Calculated properties

open-framework Si (Si24) [Cmcm], -0.75% biaxial strain in the (001) plane | spline MEAM (force field) | volume: 21 Å³/atom; vs experiment: unstrained Si (Fd-3m): volume = 20.02 Å³/atom (298 K, diffraction)